DFT results

formula  symmetry  system  method  result  experimental value
antifluorite lithium selenide  -  (001)-plane biaxial strain: +1.5%, cell clamped out of plane  LDA+SOC  me* 0.38 m_0  -
Au4BiPb  F-43m  -  SevenNet-0 (machine-learned potential)  V/N 22 Å^3/atom  -
BaCu2S2  I4/mmm  -  DFT-PBEsol  a-axis lattice constant 3.839 Å; lattice constant c 12.39 Å; density ρ 5.972 g/cm³; mean NN distance 2.533 Å; distance from barium to the closest atom in its first coordination shell 3.215 Å; maximum first-shell bond length around barium 3.215 Å  a = 3.91 Å
rutile iridium oxide  -  at a pressure of 3 GPa  PET-MAD-S 1.6 (machine-learned potential)  V/N 11 Å^3/atom  IrO2 (P42/mnm) at ambient pressure: volume = 10.68 Å³/atom (diffraction)
Pd3Rh  Pm-3m  -  DFT-PBE  calculated band gap 0.0 eV  -
C3MoTa2  P-3m1  -  PET-OMat-S (machine-learned potential)  V/N 11 Å^3/atom  -
alpha-zirconium  -  -  DFT-PBEsol  incompressibility 99 GPa  bulk modulus = 89.24 GPa (298 K)
HgZn2S3  I-4m2  -  PET-OMat-S (machine-learned potential)  V/N 22 Å^3/atom  -
zinc-blende BP  F-43m  -3% biaxial strain in the (001) plane  PBE0  calculated minimum direct band gap 4.951 eV  BP (F-43m): smallest direct gap = 4.25 eV (film, photo- and electroreflectance)
perovskite AlCTi3  -  biaxial ε∥ = -0.75%, (001) plane  DFT-PBEsol  calculated band gap 0.0 eV  -
rock-salt ScSe  Fm-3m  -  DFT-r2SCAN  incompressibility 88 GPa  -
face-centered cubic potassium  -  -  WC  mean density of states in a window of roughly ±0.2 eV centred on EF 0.758 states/eV per atom; ⟨vF⟩ 8.093 10⁵ m/s  -
Al2CuRu3  P-3m1  -  PET-OMAD-S (machine-learned potential)  formation enthalpy -0.2 eV/atom  -
rocksalt titanium carbide  Fm-3m  -  DFT-r2SCAN  V/N 10 Å^3/atom  volume = 10.13 Å³/atom (diffraction)
wurtzite ZnTe  P63mc  -  DFT (LDA)  formation enthalpy -0.4 eV/atom  ZnTe (zincblende (B3), F-43m): formation enthalpy = -120 kJ/mol (298 K)
NiAs-type nickel(II) sulfide  -  at a pressure of 5 GPa  DFT-r2SCAN  V/N 13 Å^3/atom  NiS (P63/mmc) at ambient pressure: volume = 13.71 Å³/atom (300 K, diffraction)